Computed values

[DFT (PBEsol)] AuAs (#11): formation energy = 0.11 eV per atom
[SevenNet-0 (machine-learned potential)] PbSbO₂F (#11): V/N = 19.5 Å3/atom
[DFT (PBEsol)] NbTiN (#157) (remark: without LO-TO splitting): highest optical phonon frequency at Γ = 600 cm⁻¹
[SevenNet-0+D3(BJ) (machine-learned potential)] SrSnSeO₆ (#149) (remark: without LO-TO splitting): highest optical phonon frequency at Γ = 647 cm⁻¹
[DFT (PBEsol)] InAl2PBi2 (P3m1), on the lattice of InAl2PSb2: calculated VBM–CBM gap = 0.00 eV
[r2SCAN+D3(BJ)] TiNbVW (F-43m), at 4.5 GPa: average DOS within approximately ±0.2 eV of the Fermi level = 1.536 states/eV per atom, Fermi-surface average of vF = 4.037 10⁵ m/s
[MACE-MPA-0 (machine-learned potential)] wurtzite zinc telluride (#186), at 1 GPa: V/N = 29.3 Å3/atom [observed: ZnTe (P63mc) at ambient pressure: volume = 27.59 Å³/atom (diffraction)]
[SevenNet-0 (machine-learned potential)] CsCl-type RhIn (Pm-3m), -1% biaxial strain in the (001) plane: V/N = 17.0 Å3/atom [observed: unstrained RhIn (Pm-3m): volume = 16.32 Å³/atom (diffraction)]
[HSEsol] chalcopyrite magnesium silicon phosphide: calculated VBM–CBM gap = 1.91 eV [observed: band gap = 2.34 eV (chalcopyrite, UV-vis-NIR transmittance)]
[r2SCAN+D3(BJ)] CaZnOS (P63mc), +1.5% uniaxial strain along [11-20]: strain energy Es = 1.243 meV/atom, uniaxial stress (+ tensile, − compressive) = 1.557 GPa
[PET-OMat-S (machine-learned potential)] Ga2Al3As4N (R3m) (remark: without LO-TO splitting): highest optical phonon frequency at Γ = 673 cm⁻¹
[mTASK] MgGa2SnN4 (I-42m): calculated minimum vertical band gap = 2.238 eV
[r2SCAN meta-GGA] Cs₂SeF₂Cl₄ (#139), +2.25% uniaxial strain along [110], other dimensions held: lowest optical-branch frequency at the BZ center (negative for an imaginary mode) = -29.35 cm⁻¹, ⟨ε∞⟩ = 2.823, direction-averaged n(0) = 1.680
[HSE06 hybrid DFT] Rb₂LiIrI₄Br₂ (#12): calculated VBM–CBM gap = 2.69 eV
[WC] ordered Ge₀.₅Si₀.₅O₂ (#65), +0.8% biaxial strain in the (010) plane: strain energy Es = 2.494 meV/atom, average in-plane normal stress (+ tensile, − compressive) = 6.066 GPa
[r2SCAN meta-GGA] K₂TeSOF₄ (#8): conduction-band effective mass = 1.02 m_0